## HfTi2NbN4 [P2/m], at 4 GPa
PW91 results
near-Fermi-level density of states (DOS, window half-width ≈ 0.2 eV): 0.426 states/eV per atom

## MnCr₃Sr₂O₈ [P2₁, no. 4]
PBE+U results
cell volume per atom: 14.3 A^3/atom

## Nb2N [P-3m1]
PET-OMat-S (machine-learned potential) results
lowest optical phonon frequency at Γ (imaginary shown as negative): 123.0 cm^-1

## Ru₃NbO₈ [Cmmm, no. 65], (100) in-plane biaxial strain of -1%
SevenNet-l3i5 (machine-learned potential) results
energy relative to the unstrained structure: 3.711 meV/atom
mean in-plane normal stress in the tension-positive convention: -5.479 GPa

## PbSi₅C₃Ge₃ [P3m1, no. 156], +0.75% strain applied along the [11̄00] axis
MACE-MPA-0 (machine-learned potential) results
energy relative to the unstrained structure: 0.285 meV/atom
uniaxial stress σ (positive in tension): 0.714 GPa

## Co₇Fe [P4/mmm, no. 123]
DFT-PBEsol results
remark: doubtful
near-Fermi-level density of states (DOS, window half-width ≈ 0.2 eV): 1.109 states/eV per atom

## SrSi2 [P4332]
rVV10 results
computed energy gap: 0.00 eV
expt.: band gap 0.04 eV (polycrystal, electrical transport)

## trigonal tellurium
DFT-PBE results
elastic tensor component C33: 62.82 GPa
elastic tensor component C44: 28.76 GPa
polycrystalline Poisson's ratio ν (Hill average): 0.213
longitudinal sound velocity v_l (polycrystalline): 2.563 km s⁻¹
S-wave velocity of the polycrystalline material: 1.548 km s⁻¹
θ_D from elastic constants: 155.6 K
expt.: C33 70.8 GPa (single crystal), C44 31.8 GPa (single crystal), Poisson's ratio 0.33 (hexagonal), longitudinal speed of sound 2610 m/s (hexagonal, 293 K), transverse speed of sound 1.41 km/s (polycrystal, 98% dense, ultrasonic pulse-echo), Debye temperature 153 K (trigonal)

## Fe₄ZnCaO₈ [R3m, no. 160], -4.5% strain applied along the [11̄00] axis
DFT-PBE results
a-axis lattice constant: 5.781 Å
lattice parameter c: 15.63 Å
crystal density: 4.870 g/cc

## Sn₄Si₃C [Pm, no. 6]
DFT (LDA) results
cell volume per atom: 21.0 A^3/atom

## SnNi₃ [R3̄m, no. 166]
DFT-r2SCAN results
near-Fermi-level density of states (DOS, window half-width ≈ 0.2 eV): 0.940 states/eV per atom
mean magnitude of the group velocity on the Fermi surface: 2.587 10⁵ m/s
spin polarisation of the electronic states near the Fermi level: -56.18 %
maximum local spin moment: 0.908 μB

## Y2NbTe2S [P-3m1]
DFT-r2SCAN results
crystal density: 6.372 g/cc
mean NN distance: 2.796 Å
a-axis lattice constant: 3.952 Å
lattice parameter c: 10.75 Å
mean bond length between the Nb site and its 6 nearest neighbours: 2.877 Å

## PbBeCTe [I2₁2₁2₁, no. 24]
DFT-r2SCAN results
near-Fermi-level density of states (DOS, window half-width ≈ 0.2 eV): 0.362 states/eV per atom

## HfSSe, two-dimensional structure
HSEsol results
ionization potential (IP): 6.25 eV

## Sn3Hf3P5N3 [P-6]
MACE-MPA-0 (machine-learned potential) results
remark: without LO-TO splitting
highest-frequency Γ mode without LO–TO splitting: 569 cm^-1

## PtPbSeTe [P4/mmm]
DFT (LDA) results
remark: doubtful: it includes the strain energy of another functional's geometry
heat of formation: -0.07 eV atom⁻¹

## K₅SeCl₃ [P6̄2m, no. 189]
DFT (LDA) results
crystal density: 1.764 g/cc
mean NN distance: 2.962 Å
a-axis lattice constant: 9.777 Å
mean bond length between the Se site and its 6 nearest neighbours: 3.090 Å

## CoAg [R-3m], +1.5% uniaxial strain along [0001]
DFT-PBEsol results
cell volume per atom: 13.8 A^3/atom

## Al₆GaP₇ [I4̄m2, no. 119]
PET-OMat-S+D3(BJ) (machine-learned potential) results
heat of formation: -0.55 eV atom⁻¹

## Mn2V4O13 [Fmmm]
DFT-r2SCAN results
magnetic moment: 0.42 Bohr magnetons per atom

## Hf₂BiNaO₆ [R3, no. 146]
MACE-MPA-0 (machine-learned potential) results
heat of formation: -2.85 eV atom⁻¹

## MnBi2Te4, sheet, +3% biaxial strain in its plane
SevenNet-0 (machine-learned potential) results
energy relative to the unstrained structure: 8.951 meV/atom
avg. in-plane σ_2D (tension > 0): 1.917 N/m

## orthorhombic germanium(II) selenide
rev-vdW-DF2 results
conduction-band effective mass: 0.22 mₑ

## YScAlN3 [Imm2], +1.2% uniaxial strain along [001]
DFT (LDA) results
computed energy gap: 0.34 eV